First-principles data

DFT (r2SCAN) gives LaOs2 (P63/mmc) a bulk modulus of 182 GPa. DFT (r2SCAN) gives MnCuGe (P6$_{3}$mc) a formation energy of -0.08 eV atom⁻¹. r2SCAN+U predicts that RaNd$_{2}$FeO$_{5}$ (I4/mcm) (remark: the crystal is unstable) has a decomposition energy per O$_{2}$ released of 6.39 eV per molecule. r2SCAN+rVV10 gives Ba2Mn3As3F (R-3m) a maximum local moment m$_{max}$ of 4.08 μB, a spontaneous magnetization of 0.00 T and a lowest energy among non-FM spin configurations, referenced to FM of -277 meV per magnetic atom. DFT (r2SCAN) predicts that Ni2PdBe2 (P4/mmm) has an average volume per atom of 10.0 Å3/atom. DFT (r2SCAN) predicts that Fe$_{2}$Sc$_{2}$F$_{13}$ (P$\bar{4}$) has a maximum local moment m$_{max}$ of 4.05 μB, a spontaneous magnetization of 0.00 T and a lowest energy among non-FM spin configurations, referenced to FM of -2 meV per magnetic atom. Measurements on PdSn3 (Cmce) find a volume of 22.60 Å³/atom (diffraction). DFT (r2SCAN) predicts that PdSn$_{3}$ (Cmce) has an average volume per atom of 23.0 Å3/atom. DFT (LDA) predicts that TaNbS2Cl6 (P-1) (compare: mixture) has a LDA equilibrium volume of 23.38 Å3/atom and an energy of formation ΔE$_{f}$ (DFT-LDA) of -1.342 eV atom⁻¹. hybrid DFT (HSE06) gives Sr$_{5}$Pb$_{3}$ (I4/mcm) a calculated energy gap of 0.00 eV. When BaMg2Sb2 (P-3m1) is measured, the volume is 31.92 Å³/atom (diffraction). HSEsol gives BaMg$_{2}$Sb$_{2}$ (P$\bar{3}$m1) an average volume per atom of 31.6 Å3/atom. DFT (r2SCAN) predicts that double perovskite La$_{2}$MgIrO$_{6}$ has a formation energy of -2.77 eV atom⁻¹. DFT (r2SCAN) gives Rb2PdI5 (Cmmm) an average volume per atom of 43.8 Å3/atom. DD-r2SCANH with spin-orbit coupling gives Ca4Se3Cl2 (C2/m) a calculated energy gap of 4.58 eV. the RPA on formation and cohesion (on PBEsol's orbitals) gives LiYZr$_{2}$O$_{6}$ (Pmc2$_{1}$) (remark: from hcp Zr) an energy of formation from the elements within the RPA of -3.49 eV atom⁻¹. r2SCAN+D4 gives C$_{3}$H$_{2}$N$_{2}$Cl$_{12}$ (C2) a net spin moment of 0.00 μB/atom. r2SCAN+U predicts that MnPd$_{3}$O$_{4}$ (Cmmm) has a calculated density of 7.17 g/cm3 and a decomposition energy ΔE$_{d}$ (compound minus competing phases) of 81 meV per atom.